Simulation summary

cubic Ti2BaKO6 in No. 225 / GAM (remark: doubtful; without LO-TO splitting) / ω_max(Γ): 686 cm⁻¹
rhombohedral HgCd3S2Te2 in No. 160 / Stillinger-Weber (force field) (remark: without LO-TO splitting) / ω_max(Γ): 353 cm⁻¹
tetragonal Ba4SbBiO in No. 107 / r2SCAN (remark: without LO-TO splitting) / ω_max(Γ): 235 cm⁻¹
monoclinic Al6WNbHf4 in No. 12 / r2SCAN (remark: without LO-TO splitting) / ω_max(Γ): 328 cm⁻¹
trigonal Hf3GeSn2 in No. 156 / r2SCAN (remark: without LO-TO splitting) / ω_max(Γ): 216 cm⁻¹
SrLaAgIn in F-43m / MACE-MPA-0 (machine-learned potential) (remark: without LO-TO splitting) / ω_max(Γ): 113 cm⁻¹
tetragonal Co2ZnTi3 in No. 123 / PBEsol (remark: without LO-TO splitting) / ω_max(Γ): 315 cm⁻¹
cubic AlNb in No. 227, cell parameters taken from WAl / r2SCAN (remark: without LO-TO splitting) / ω_max(Γ): 369 cm⁻¹
t-HfO2, biaxially strained by -3% in the (110) plane / PBEsol (remark: without LO-TO splitting) / ω_max(Γ): 714 cm⁻¹; vs experiment: unstrained HfO2 (P21/c): highest zone-centre phonon 773 cm⁻¹ (Raman scattering)
tetragonal Ca3SrS4 in No. 123 / r2SCAN (remark: without LO-TO splitting) / ω_max(Γ): 292 cm⁻¹
Cu3AsS4 in P-43m, at 0.5 GPa / LDA (remark: without LO-TO splitting) / ω_max(Γ): 352 cm⁻¹
orthorhombic InLaSb2Te6 in No. 44 / PBEsol (remark: without LO-TO splitting) / ω_max(Γ): 151 cm⁻¹
rhombohedral ThLiNSe in No. 166, +6.75% [11-20]/[1-100] shear strain / r2SCAN (remark: without LO-TO splitting) / ω_max(Γ): 568 cm⁻¹
HgSnSe2 in P4/mmm / r2SCAN (remark: without LO-TO splitting) / ω_max(Γ): 127 cm⁻¹
BaIn2Ga2 in I4/mmm, at 2 GPa / HSEsol+SOC (remark: without LO-TO splitting) / ω_max(Γ): 235 cm⁻¹
trigonal Al2VHf3C2 in No. 156 / HSE06 (remark: without LO-TO splitting) / ω_max(Γ): 640 cm⁻¹
Ti4SiC2Sb in P-6m2 / PBEsol (remark: without LO-TO splitting) / ω_max(Γ): 627 cm⁻¹
hexagonal InGaTi4 in No. 187 / r2SCAN (remark: without LO-TO splitting) / ω_max(Γ): 297 cm⁻¹
orthorhombic TiWC2 in No. 38 / PBEsol (remark: without LO-TO splitting) / ω_max(Γ): 710 cm⁻¹
L12 Mn3Ge in Pm-3m / HSE06 (remark: doubtful; without LO-TO splitting) / ω_max(Γ): 225 cm⁻¹
MoPt in Pmma, +1% uniaxial strain along [001] / PBEsol (remark: without LO-TO splitting) / ω_max(Γ): 221 cm⁻¹
cubic perovskite MoBaO3 in No. 221, uniaxial [001] strain of +0.5% / PET-OMat-S (machine-learned potential) (remark: without LO-TO splitting) / ω_max(Γ): 474 cm⁻¹
rhombohedral SrB2SiO6 in No. 148, cell parameters taken from CaB2SiO6 / r2SCAN (remark: without LO-TO splitting) / ω_max(Γ): 1330 cm⁻¹
trigonal InSc4GaN6 in No. 156 / r2SCAN (remark: without LO-TO splitting) / ω_max(Γ): 674 cm⁻¹